Simulation summary

* tetragonal Al₂AsNi₉ (P4/mmm): r²SCAN As quadrupolar coupling constant C_Q (absolute value) 23.3 MHz, position of the highest-frequency peak in the arsenic NQR spectrum 11.6 MHz
* monoclinic BaFe₂S₃ (Pm): r²SCAN largest local spin moment inside an integration sphere 3.10 μ_B, energy difference E_non-AM − E_AM between the most stable non-altermagnetic and altermagnetic orders -142 meV per magnetic atom; vs experiment: BaFe2S3 (orthorhombic Cmcm spin ladder): ordered moment = 1.29 μB (for Fe, neutron diffraction)
* monoclinic Cr₃Li₄O₈V (P2/m): r2SCAN+U hole effective mass along a 8.4 m_0
* monoclinic ZrTe₂ (zirconium ditelluride) (C2/m): r2SCAN+rVV10 σ_abs/V for a small spherical nanoparticle in water at λ = 400–700 nm 21 μm²/μm³, σ_abs/V for a small spherical nanoparticle in water at λ = 700–1350 nm 4.2 μm²/μm³
* YGaAl (C2/m): r²SCAN C11 168 GPa, C12 44.6 GPa, C13 23.6 GPa, C22 160 GPa, C23 62.9 GPa, C33 147 GPa
* tetragonal CGe₂Sc₂V₂ (I4/mmm): r²SCAN C11 273 GPa, C12 48.8 GPa, C13 45.8 GPa, C33 258 GPa, C44 58.2 GPa, C66 92.9 GPa
* tetragonal MoNiPdPt (P4mm): r²SCAN partial DOS of Mo 4d states at E_F per eV and Mo atom 0.83, partial DOS of Ni 3d states at E_F per eV and Ni atom 0.64, partial DOS of Pd 4d states at E_F per eV and Pd atom 0.51, partial DOS of Pt 5d states at E_F per eV and Pt atom 0.45
* tetragonal CoMnSe₂ (P4̄m2): r2SCAN+rVV10 ΔE_f -0.51 eV per atom
* RbBeSnBr5 (C2/c): r2SCAN+rVV10 atomic volume 33.2 A^3/atom
* hexagonal GaMg₁₄Sb (P6̄m2): r²SCAN electronic density of states N(E_F) with SO coupling 0.35 per eV per atom
* rhombohedral NiO₄PRb (R3̄): HSE max abs(m) in Ni atomic spheres 1.74 μ_B
* tetragonal Ir₂ScZn (P4/mmm): r²SCAN (remark: metallic, and in good metals electrons carry most of the heat) ratio of bulk modulus to shear modulus 2.92, compressional wave velocity 4.59 km/s, transverse sound velocity 2.22 km/s, average speed of sound 2.50 km/s, Debye temperature 302 K, theoretical minimum κ_L 0.83 W m-1 K-1